{"compound": "CdHgS2", "space_group": "Pmn21", "system": "with the lattice vectors of CdHgSe2", "method": "hybrid DFT (HSE06)", "calculated smallest direct gap [eV]": 0.878}
{"compound": "AuAgIn8", "space_group": "C222", "method": "DFT (PBEsol)", "remark": "without LO-TO splitting", "highest zone-center phonon [cm-1]": 153}
{"compound": "AgCu2AuSn2", "space_group": "I4mm", "method": "DFT (PBEsol)", "formation energy [eV/atom]": -0.1}
{"compound": "Zr2GeSiO8", "space_group": "I-4", "system": "uniaxial strain ∥ [110]: +2.4%, transverse dimensions constant", "method": "PW91", "energy relative to the unstrained cell [meV/atom]": 7.051, "uniaxial stress, positive in tension [GPa]": 8.748}
{"compound": "Mn3Fe9Co4", "space_group": "Pmmm", "system": "uniaxial [001] strain of -0.75%", "method": "SevenNet-l3i5 (machine-learned potential)", "energy relative to the unstrained cell [meV/atom]": 0.085, "uniaxial stress, positive in tension [GPa]": -0.330}
{"compound": "VNbO4", "space_group": "Pmma", "method": "DFT (r2SCAN)", "density of states within about 0.4 eV of the Fermi level [states/eV per atom]": 0.328, "spin polarisation near the Fermi level [%]": 60.84, "largest spin moment on one atom [μB]": 1.152}
{"compound": "KLuS2", "space_group": "R-3m", "system": "2 GPa", "method": "DFT (PBEsol)", "hole mass (harmonic mean over directions) [m_e]": 0.452}
{"compound": "CrMnV2O7", "space_group": "C2", "method": "hybrid DFT (HSE06)", "largest spin moment on one atom [μB]": 4.442}
{"compound": "Fe2CoPd2", "space_group": "I4mm", "method": "EAM (force field)", "volume [Å³/atom]": 13}
{"compound": "Mo2NbN3", "space_group": "P-3m1", "method": "DFT (PBE)", "remark": "doubtful: it includes the strain energy of another functional's geometry", "formation energy [eV/atom]": -0.3}
{"compound": "NbGeC2", "space_group": "P3m1", "method": "MS2", "density of states within about 0.4 eV of the Fermi level [states/eV per atom]": 0.208}
{"compound": "ZrTi3O8", "space_group": "C222", "system": "+2.4% biaxial strain in the (100) plane", "method": "DFT (PBEsol)", "electron effective mass [m_e]": 0.68}
{"compound": "B2 RuSi", "system": "+2% (001) biaxial strain", "method": "DFT (r2SCAN)", "density of states within about 0.2 eV of the Fermi level [states/eV per atom]": 0.116, "energy relative to the unstrained cell [meV/atom]": 17.60, "mean in-plane stress, positive in tension [GPa]": 11.42}
{"compound": "W3S5Se", "system": "two-dimensional crystal", "method": "hybrid DFT (HSE06)", "remark": "doubtful", "electron affinity [eV]": 3.4}
{"compound": "InGaZnO4", "space_group": "R3m", "system": "-2% (0001) biaxial strain", "method": "PET-OMAD-S (machine-learned potential)", "energy relative to the unstrained cell [meV/atom]": 8.359, "mean in-plane stress, positive in tension [GPa]": -5.851}
{"compound": "InGaN2", "space_group": "R-3m", "method": "DFT (PBE)", "electron effective mass [m_e]": 0.29}
{"compound": "delafossite CuAlO2", "space_group": "R-3m", "method": "DFT (PBE)", "remark": "doubtful", "hole mass (harmonic mean over directions) [m_e]": 2.171, "experiment": "hole mass 0.9 m_e (delafossite 3R, single crystal, in the basal plane, 300 K, ARPES)"}
{"compound": "FeSb2", "space_group": "I4/mcm", "method": "DFT (PBE)", "magnetic moment [μB/atom]": 0.0}
{"compound": "delta′-NbN", "system": "uniaxial [0001] strain of -1%", "method": "DFT (LDA)", "volume [Å³/atom]": 10, "experiment": "unstrained NbN (P63/mmc): volume 10.55 Å³/atom (diffraction)"}
{"compound": "FeGeO3", "space_group": "C2/c", "method": "DFT (r2SCAN)", "magnetic moment [μB/atom]": 0.8}
{"compound": "cubic perovskite PbTiO3", "system": "Pmmm initial structure", "method": "DFT (PBEsol)", "shear modulus (Hill average) [GPa]": 98.75, "Young's modulus (Hill average) [GPa]": 252.5, "energy relative to the P4mm structure [meV/atom]": 15.94, "Poisson's ratio (Hill average)": 0.278, "longitudinal speed of sound in a polycrystal [km/s]": 6.208, "transverse speed of sound in a polycrystal [km/s]": 3.440, "experiment": "PbTiO3 (P4mm): Young's modulus 81 GPa (298 K); PbTiO3 (perovskite, P4mm): Poisson's ratio 0.2 (ceramic, approximate)"}
{"compound": "wurtzite GaN", "space_group": "P63mc", "method": "SevenNet-0 (machine-learned potential)", "remark": "without LO-TO splitting", "highest zone-center phonon [cm-1]": 633, "experiment": "highest zone-centre phonon 692 cm⁻¹ (300 K, inelastic x-ray scattering)"}
{"compound": "ZnGe2HfO5", "space_group": "P3m1", "method": "rVV10", "formation energy [eV/atom]": -1.9}
{"compound": "OsTcO6", "space_group": "P4/mmm", "method": "DFT (PBEsol)", "lattice constant a [Å]": 5.267, "lattice constant c [Å]": 3.718, "density [g/cm³]": 6.183, "mean distance to the nearest neighbour [Å]": 1.858, "shortest distance from Os to its first shell of neighbours [Å]": 1.858}